Simulation summary

Compound & Space group & Case & Functional & Remark & Result & lab value \\
\hline
Cs2Ba2STe2 & C2/m & - & HSE & - & formation enthalpy -1.57 eV per atom & - \\
MnHgTe2 & R-3m & spins parallel & DFT-LDA & - & magnetization M 0.73 μB/atom & - \\
SnHgK2S4 & C2 & - & DFT-LDA & - & conduction-band effective mass 0.31 mₑ & - \\
Ir4Co3 & I4/mmm & - & GGA-PBEsol & doubtful & magnetization M 0.62 μB/atom & - \\
CoFCl & P21/m & 90° spin spiral & HSE & - & largest atomic spin magnetic moment 2.698 μ_B; energy relative to the state initialized with parallel spins -2.412 meV per Co atom & - \\
O2ClF & Cc & - & DD-RSH-CAM & - & calculated E_gap 9.49 eV & - \\
PbAlFe & I4mm & - & GGA-PBEsol & doubtful: two programs disagree under PBEsol & elastic constant C12 55.07 GPa; elastic constant C13 21.15 GPa; elastic constant C33 23.32 GPa; elastic constant C44 19.42 GPa; largest atomic spin magnetic moment 1.467 μ_B; Poisson's ratio (Voigt–Reuss–Hill average) 0.236 & - \\
SnCrSrBaO6 & F-43m & +1.5% isotropic strain within the (001) plane & r²SCAN & - & magnetization M 0.20 μB/atom & - \\
Cd2AuAg7Sb & Cm & - & GGA-PBEsol & - & formation enthalpy -0.05 eV per atom & - \\
CdCuAgSiSe4 & I-4 & - & r²SCAN & - & incompressibility 61 GPa & - \\
CdI2-type SiS2 & P-3m1 & shear strain of +4.5% between the [0001] and [1-100] directions & DD-RSH-CAM & - & calculated E_gap 2.42 eV & - \\
Zr2B3 & Cmcm & -1% uniaxial strain along [001] & PET-OMAD-S (machine-learned potential) & - & average volume per atom 11.2 Å3/atom & - \\
MoMnF6 & P63/mmc & - & HSE & - & largest atomic spin magnetic moment 4.750 μ_B & - \\
BaGa2B2O7 & R32 & - & N12 & - & average volume per atom 15.4 Å3/atom & BaGa2B2O7 (Cmcm): volume 12.36 Å³/atom (diffraction) \\
SnTi2HfS8 & P3m1 & external pressure of 2 GPa & SCAN+rVV10 & - & calculated E_g (direct) 0.725 eV & - \\
Re5Ta4Ti & P4/mmm & - & r²SCAN & - & incompressibility 283 GPa & - \\
Ga2STe2 & Imm2 & - & GGA-PBEsol & - & harmonic mean of the directional hole effective masses 0.357 mₑ & - \\
Sn4Zn2Ba3 & C2/m & - & SevenNet-l3i5 (machine-learned potential) & - & formation enthalpy -0.58 eV per atom & - \\
LiAgBa2Te2F2 & P-4m2 & - & GW (G0W0 from HSE06) & - & calculated E_g (direct) 3.516 eV; median of the optical transition energies 6.425 eV & - \\
Ti4GaSn & P-6m2 & +0.5% biaxial strain in the (0001) plane & GGA-PBEsol & - & calculated E_gap 0.00 eV & - \\
Pt3PdSi4 & Cm & - & rMS-RPBEl & doubtful: it includes the strain energy of another functional's geometry & formation enthalpy -0.66 eV per atom & - \\
Sc2Mn4SiGeC2 & Amm2 & - & PET-OMat-S (machine-learned potential) & - & formation enthalpy -0.47 eV per atom & - \\
PbCa2I6 & P-31m & - & vdW-DF3-opt2 & - & elastic constant C33 18.88 GPa; elastic constant C44 6.07 GPa; Poisson's ratio (Voigt–Reuss–Hill average) 0.274 & - \\
HfTiSSe2Te & Pm & - & MS2 & - & calculated E_gap 0.00 eV & - \\